DFT results

At the PBE level, a (11-20)-oriented surface of rhombohedral ordered Ga0.25In0.75As [No. 160] (8.6 Å slab) shows a conduction band minimum below the vacuum level of 4.08 eV. According to optB88-vdW, a 2D slab of rhombohedral InSe (indium monoselenide) [No. 160] (2-layer stack) has a conduction band minimum below the vacuum level of 4.94 eV. In the lab, InSe (layered, R3m) shows an electron affinity of 4.45 eV (few layers). According to PBEsol, the (100) surface of Ga3Al2Sb5 [Imm2] (8.7 Å film) has a conduction band minimum below the vacuum level of 4.08 eV. At the r2SCAN level, a (001)-oriented surface of monoclinic ordered Zr0.5Ti0.5O2 [No. 4] (5.1 Å slab) shows a conduction band minimum below the vacuum level of 1.57 eV. At the r2SCAN level, a (11-20)-oriented surface of rhombohedral SnCdSeTe [No. 160] (4.3 Å slab) shows a conduction band minimum below the vacuum level of 3.51 eV. At the PBE level, a (110)-oriented surface of rutile zinc fluoride (10.0 Å slab) shows a conduction band minimum below the vacuum level of 4.93 eV. At the HSE06 level, a (10-10)-oriented surface of WZ aluminum arsenide (13.8 Å slab) shows a conduction band minimum below the vacuum level of 3.63 eV. Experimentally, AlAs (F-43m) has an electron affinity of 3.5 eV (300 K). At the PBEsol level, a (110)-oriented surface of Si (silicon) (9.6 Å layer with hydrogen surface passivation) shows a conduction band minimum below the vacuum level of 3.73 eV. At the PBEsol level, a (100)-oriented surface of orthorhombic Ag3PS4 (silver thiophosphate) [No. 31] (11.3 Å slab) shows a conduction band minimum below the vacuum level of 3.85 eV. At the LDA level, a 2D slab of rhombohedral InSbTe3 [No. 160] (layer count 1) (remark: doubtful) shows a conduction band minimum below the vacuum level of 4.84 eV. At the LDA level, a (010)-oriented surface of orthorhombic GeSe2 (germanium diselenide) [No. 43] (9.7 Å slab) shows a conduction band minimum below the vacuum level of 4.69 eV. According to PBE, a (11-20)-oriented surface of rhombohedral PbSnSeTe [No. 160] (4.4 Å slab) has a conduction band minimum below the vacuum level of 3.53 eV. At the vdW-DF-C09 level, a sheet of ZrSSe [P3m1] (2 layers) (remark: doubtful) shows a conduction band minimum below the vacuum level of 5.16 eV. At the r2SCAN level, a (001)-oriented surface of rock salt scandium nitride [No. 225] (11.2 Å slab) shows a conduction band minimum below the vacuum level of 3.29 eV. According to HSE06@PBE, the (10-10) surface of KTlCl2 [P-3m1] (15.0 Å film) has a conduction band minimum below the vacuum level of 2.18 eV. According to PBEsol, a sheet of SnGe3S2Se6 (remark: doubtful) has a conduction band minimum below the vacuum level of 5.58 eV. According to LAK, a (010)-cut slab of SnO2 (tin dioxide) (thickness: approx. 12 Å) has a conduction band minimum below the vacuum level of 6.20 eV. According to PW91, a (001)-oriented surface of pseudobrookite-type magnesium dititanate (5.0 Å slab) has a conduction band minimum below the vacuum level of 3.28 eV. According to HSE06, a (110)-oriented surface of GaSb (gallium antimonide) (8.8 Å slab) has a conduction band minimum below the vacuum level of 3.77 eV. When the (110) surface of GaSb (F-43m) is measured, the electron affinity is 4.06 eV (single crystal, (110) face, photoelectric threshold minus gap). At the PBEsol level, the (10-10) surface of Sr2MgH6 [P-3m1] (4.7 Å film) shows a conduction band minimum below the vacuum level of 1.26 eV. At the HSE06@PBE level, a 2D slab of molybdomenite (lead selenite) (layer count 1) shows a conduction band minimum below the vacuum level of 1.95 eV. At the PBE+D4 level, a 2D slab of tolbachite (copper(II) chloride) [No. 12] (layer count 1) shows a conduction band minimum below the vacuum level of 5.95 eV. At the PBEsol+U level, a (100)-oriented surface of titanium dioxide(B) (17.3 Å slab) shows a conduction band minimum below the vacuum level of 4.01 eV. In the lab, TiO2 (phase not stated) shows an electron affinity of 3.9 eV. At the PBE level, a (001)-cut slab of MgSiO3 (magnesium metasilicate) (t ≈ 7 Å, outermost O atoms replaced with S) shows a conduction band minimum below the vacuum level of 4.25 eV.